Q: What does r2SCAN give for As₂BaNi₂ (No. 164)?
A: The density of states within about 0.2 eV of the Fermi level is 0.580 states/eV per atom, the Drude plasma energy (mean over directions) is 4.435 eV, the Drude plasma energy (in the basal plane) is 4.732 eV, the Drude plasma energy (along c) is 3.774 eV, the resistivity times mean free path, ρλ (mean over directions) is 13.79 10⁻¹⁶ Ω m² and the resistivity times mean free path, ρλ (in the basal plane) is 12.06 10⁻¹⁶ Ω m².
In experiments on As2BaNi2 (I4/mmm), the plasma energy is 4.33 eV (single crystal, in the basal plane, 300 K, reflectance) and the plasma energy is 4.33 eV (roughly, in the basal plane, from the sum rule up to 7,500 cm⁻¹, at 300 K, by optical reflectance, on a single crystal).

Q: What does PET-MAD-S 1.6 (machine-learned potential) give for AlMoNb₂W₂ (No. 12)?
A: The volume is 16.3 Å³ per atom.

Task: estimate the r2SCAN result for Rh₉Ta₂Ti (No. 164).
Answer: density 12.96 g/cm³, mean distance to the nearest neighbour 2.717 Å, lattice constant a 5.445 Å, lattice constant c 6.667 Å and mean distance from the Ti site to its 12 nearest neighbours 2.719 Å

Q: What does SevenNet-0 (machine-learned potential) give for Ni2AuAl (P4/mmm)?
A: The elastic constant C44 is 60.32 GPa, the Poisson's ratio (Hill average) is 0.367, the longitudinal speed of sound in a polycrystal is 4.508 km/s, the transverse speed of sound in a polycrystal is 2.068 km/s and the elastic Debye temperature is 293.9 K.

Q: What does r2SCAN give for CdMgS₃Zn (No. 8)?
A: The electron effective mass is 0.22 electron masses.

Task: estimate the PBEsol result for Cu₂Ge₄MoTi (No. 99).
Answer: elastic constant C33 226.7 GPa, elastic constant C44 92.52 GPa, Poisson's ratio (Hill average) 0.275, longitudinal speed of sound in a polycrystal 5.608 km/s, transverse speed of sound in a polycrystal 3.126 km/s and elastic Debye temperature 426.5 K

Task: estimate the HSE03 result for La₆MnN₂Zn (No. 139).
Answer: density of states within about 0.4 eV of the Fermi level 0.691 states/eV per atom, spin polarisation near the Fermi level -7.45 % and largest spin moment on one atom 4.807 μB

Task: estimate the rVV10 result for montroydite (HgO) (+2% (001) biaxial strain).
Answer: volume 17.4 Å³ per atom
Measurements on unstrained HgO (Pnma) find a volume of 16.07 Å³/atom (diffraction).

Q: What does optB88-vdW give for InMo₃ (No. 123)?
A: The elastic Debye temperature is 339.8 K.

Task: estimate the PBEsol result for Al₃Co₃Li₃NbV₂ (No. 44) (remark: doubtful: the gap is so narrow that the bands may be inverted).
Answer: hole mass (harmonic mean over directions) 0.378 m_e

Q: What does rVV10 give for BrCoI₃Zn (No. 1)?
A: The lowest optical phonon at the zone centre (negative if imaginary) is 47.03 cm⁻¹.

Q: What does PET-OMat-S (machine-learned potential) give for Ba₂InNi₂ (No. 166)?
A: The lowest optical phonon at the zone centre (negative if imaginary) is 37.34 cm⁻¹.

Task: estimate the HSE06 result for IrPt (No. 129).
Answer: volume 14.6 Å³ per atom

Task: estimate the r²SCAN+rVV10 result for Co₅Zr (No. 216).
Answer: volume 12.5 Å³ per atom

Q: What does r2SCAN give for Cl₂Cs₂F₄Te (No. 139)?
A: The density is 3.218 g/cm³, the mean distance to the nearest neighbour is 2.393 Å, the lattice constant a is 7.480 Å, the lattice constant c is 9.966 Å and the mean distance from the Te site to its 4 nearest neighbours is 2.061 Å.

Q: What does MACE-MPA-0 (machine-learned potential) give for CdMgPd₃Si (No. 160) (ε_[1-100] = -1.6%, uniaxial) (remark: without LO-TO splitting)?
A: The highest zone-center phonon is 334 cm⁻¹.